DFT results

Compound; Symmetry; System; Method; Remark; Result; lab value
BaCu2; P6/mmm; -; optB88-vdW; -; volume per atom 25 Å^3/atom; -
Sc2HfMn; P4/mmm; -; r²SCAN; doubtful: it relaxed to a cell whose proportions differ from the given one's by over 8%; "electronic DOS in a window of about ±0.2 eV centered on the Fermi energy 1.292 states/eV per atom; Fermi-surface average of v_F 2.421 10⁵ m/s; spin polarization ratio near the Fermi energy -24.90 %; maximum site-projected spin moment 3.869 μB"; -
Sn5C; P3m1; -; HSE06; -; lowest zone-center optical phonon frequency (negative if imaginary) 33.26 cm^-1; -
Ga2Al3As5; Cm; at 1 GPa; GFN1-xTB (tight binding); -; volume per atom 22 Å^3/atom; -
hcp aluminium; P6₃/mmc; -; WC; -; volume per atom 16 Å^3/atom; Al (Fm-3m): volume 16.60 Å³/atom (diffraction)
Au2 Nb3; I4/mmm; at 3 GPa; r²SCAN; -; lowest zone-center optical phonon frequency (negative if imaginary) 80.52 cm^-1; -
TiAu3; Fmmm; -; r²SCAN; -; "lattice parameter a 5.990 Å; lattice constant b 5.999 Å; lattice constant c 7.554 Å; calculated density 15.63 g/cm3; average nearest-neighbor distance 2.839 Å; Au–neighbour distance averaged over the 12 closest atoms 2.892 Å"; -
CsKPb2O3; C2; -; r²SCAN; -; m_e* 0.55 m₀; -
KNO3; R3m; -0.5% biaxial strain in the (10-10) plane; r²SCAN; -; "lattice constant c 8.648 Å; calculated density 2.263 g/cm3; average nearest-neighbor distance 1.564 Å; distance from oxygen to the closest atom in its first coordination shell 1.261 Å; maximum first-shell bond length around oxygen 1.262 Å; strain component in the direction normal to (101̄0) 0.400 %"; "unstrained KNO3 (R3m): a = 5.487, c = 9.156 Å (diffraction); unstrained KNO3 (α, Pnma): density 2.11 g/cm³ (289 K)"
In1 Lu1 Mg2 Y2; P3̄m1; -; PET-OMAD-S (machine-learned potential); -; lowest zone-center optical phonon frequency (negative if imaginary) 68.03 cm^-1; -
Ni1 Rh5; P4/mmm; ε_[001] = -2%, uniaxial; AM05; -; volume per atom 13 Å^3/atom; -
Au1 Pd1 Sn1 Zr1; F4̄3m; -; GGA-PBEsol; -; volume per atom 18 Å^3/atom; -
Pt5 W1; P6̄2m; at 6 GPa; r2SCAN+SOC; -; electronic DOS in a window of about ±0.2 eV centered on the Fermi energy 0.976 states/eV per atom; -
TiPt2Se6; P-3m1; -; rev-vdW-DF2; -; electronic DOS in a window of about ±0.2 eV centered on the Fermi energy 0.260 states/eV per atom; -
Ag5 Ba2 Bi1 S1 Se5; Cm; -; rev-vdW-DF2; -; m_e* 0.50 m₀; -
FrCsBr2Cl2; P-1; -; GGA-PBEsol; -; volume per atom 41 Å^3/atom; -